When Ni3Sn4 (C2/m) is measured, the volume is 17.86 Å³/atom (diffraction). Within DFT (PBEsol), Ni$_{3}$Sn$_{4}$ [C2/m] is found to have an average volume per atom of 17.5 Å3/atom.
Within SevenNet-l3i5 (machine-learned potential), Ti$_{2}$GaSi [Pmc2$_{1}$] is found to have an average volume per atom of 15.9 Å3/atom.
The (1 1 0) facet of zincblende CdO (7.1 Å thick) was studied in HSE06 hybrid DFT, where its EA equals 4.83 eV.
Within r2SCAN meta-GGA, arsenic on the phosphorus site in filled skutterudite LaFe$_{4}$P$_{12}$ (1 out of 24) (remark: doubtful: it includes the strain energy of another functional's geometry) is found to have a substitutional energy of 0.50 eV.
A free-standing 2D crystal of SbNbSe$_{4}$ [P2/m] (1 ML) was studied in PBE+D3(BJ), where its E$_{form}$ equals -0.37 eV per atom.
Mg$_{3}$Cd$_{3}$Se$_{5}$S [P31m] was studied in DFT (PBE), where its E$_{form}$ equals -0.95 eV per atom.
Within PET-OMat-S (machine-learned potential), the (11-20) facet of AlBNP [P3m1] (7.9 Å thick) is found to have a γ$_{surf}$ of 1.24 J/m2.
Within PW91, the (110) surface of Si3C2Ge [C2221] (4.5 Å film) is found to have an EA of 4.21 eV.
Within DFT (PBE), Au substituting for Ag (site 6 of 10) in Ag5Hg [P3m1] (10% Au) is found to have a lattice constant a of 3.015 angstrom, a c-axis lattice parameter of 28.62 angstrom, a ⟨d⟩ from the doped site to its 12 NNs of 2.961 angstrom and an atomic volume change ΔΩ/Ω$_{0}$ of -0.062 %.
Within HSE06 hybrid DFT, neutral antisite hafnium on the titanium sublattice (site 2 of 2) in HfZrTi$_{2}$O$_{8}$ [I-4m2] (calculated in a cell of 36 atoms) is found to have a theoretical widest gap in the density of states around E$_{F}$ of 5.314 eV and a theoretical HOMO-LUMO gap of 5.314 eV.
VInB2O6 [R-3] was studied in PBE+U, where its total magnetic moment per atom equals 0.20 μ_B/atom.
Within PET-OMAD-S (machine-learned potential), the (1 0 0) facet of TiSi [Cmmm] (9.1 Å thick) is found to have a γ$_{surf}$ of 1.66 J/m2.
Within HSE06 hybrid DFT, the (1 1 0) facet of Ba$_{2}$Te$_{3}$ [I4$_{1}$md] (9.4 Å thick) is found to have an EA of 3.24 eV.
BiSbTe$_{3}$ [P2/m] was studied in PBE+D3(BJ), where its E$_{form}$ equals -0.17 eV per atom.
A neutral germanium vacancy in alpha-quartz GeO$_{2}$ [P3$_{1}$21] (calculated in a cell of 27 atoms) was studied in DFT (PBEsol), where its net magnetic moment of the simulation cell (spin only) equals 4 Bohr magnetons and its highest spin moment of any atom equals 0.833 Bohr magnetons.
The (100) surface of PtNiAl2 [P21] (14.2 Å film) was studied in PET-OMat-S (machine-learned potential), where its γ$_{surf}$ equals 1.56 J/m2.
Within DFT (PBE), the (0001) surface of hcp Rh [P63/mmc] (8.8 Å film) (remark: doubtful: the k-mesh, or the interpolation on it, may be too coarse) is found to have an electronic density of states near the Fermi level (within about 0.2 eV) of 2.116 states/eV per atom.
W$_{2}$MoS$_{6}$ [Cm] was studied in HSE06@PBE, where its theoretical min. direct gap equals 1.864 eV.
Within r2SCAN+rVV10, nickel on the zinc site (site 2 of 6) in MgZn$_{3}$O$_{4}$ [Pm] (1 out of 12) is found to have a theoretical HOMO-LUMO gap of 0.404 eV.
The (10-10) facet of wurtzite AlN [P6$_{3}$mc] (10.8 Å thick) was studied in DFT (PBE), where its average nearest-neighbour interatomic distance equals 1.848 angstrom, its distance between the top and bottom atomic planes of the slab equals 8.939 angstrom and its minimum nearest-neighbour distance equals 1.773 angstrom.
Within DFT (PBEsol), a neutral O vacancy in ZrO2 [P42/nmc] (24-atom cell, O-rich) is found to have a defect formation energy of 5.94 eV.
As measured, MoAl5 (R-3c) has a = 4.951, c = 26.23 Å (diffraction). MoAl$_{5}$ [R-3c] was studied in r2SCAN meta-GGA, where its lattice constant a equals 4.904 angstrom and its c-axis lattice parameter equals 26.19 angstrom.
Within vdW-DF-cx, neutral antisite molybdenum on the tungsten sublattice (next to 4 S and 2 Se) in WMoS$_{2}$Se$_{2}$ [Pm] (vs. pure elements, 24 atoms/cell) (remark: doubtful: it includes the strain energy of another functional's geometry) is found to have a defect formation energy of -0.34 eV.
The (1 1 0) facet of LiBiI$_{4}$ [Imma] (6.3 Å thick) was studied in DFT (PBEsol), where its valence band maximum below the vacuum level equals 5.90 eV.
The (1 1 0) facet of NaCl-type SnAs (10.1 Å thick) was studied in DFT (PBEsol), where its γ$_{surf}$ equals 0.70 J/m2.
Experimentally, bulk NaNO2 (Imm2) has an optical gap of 3.14 eV (293.15 K, optical absorption edge). The (1 0 0) facet of ferroelectric NaNO$_{2}$ (3.5 Å thick) was studied in HSE06@PBE, where its theoretical min. direct gap equals 4.926 eV.
Within r2SCAN meta-GGA, a neutral La-on-Cu antisite in delafossite LaCuO2 [R-3m] (32-atom cell, from the pure elements) (remark: doubtful: it includes the strain energy of another functional's geometry) is found to have a defect formation energy of -0.06 eV.
Within PET-MAD-S 1.6 (machine-learned potential), B$_{2}$GaAl$_{2}$P$_{5}$ [R3m] is found to have an average volume per atom of 16.8 Å3/atom.
Within r2SCAN+rVV10, ruthenium on the iron site (next to 4 Fe and 8 Pt) in Fe$_{5}$Pt$_{2}$Ni$_{3}$ [P4/mmm] (dopant: Ru, 20%) is found to have an electronic density of states near the Fermi level (within about 0.4 eV) of 0.785 states/eV per atom, a spin polarization around the Fermi energy of -36.27 %, a net magnetic moment of the simulation cell (spin only) of 14.81 Bohr magnetons and a highest spin moment of any atom of 3.049 Bohr magnetons.
Within optB88-vdW, the (11-20) facet of GeSi$_{5}$ [P3m1] (7.8 Å film with H-terminated surfaces) is found to have an EA of 3.65 eV.
Cd$_{3}$SSe$_{2}$ [Cmc2$_{1}$] was studied in MACE-MPA-0+D3(BJ) (machine-learned potential), where its average volume per atom equals 27.7 Å3/atom.
Magnesium on the silicon site (site 2 of 4) in CSi$_{7}$ [P-4m2] (1 out of 28) was studied in GFN1-xTB (tight binding), where its electronic density of states near the Fermi level (within about 0.4 eV) equals 0.158 states/eV per atom.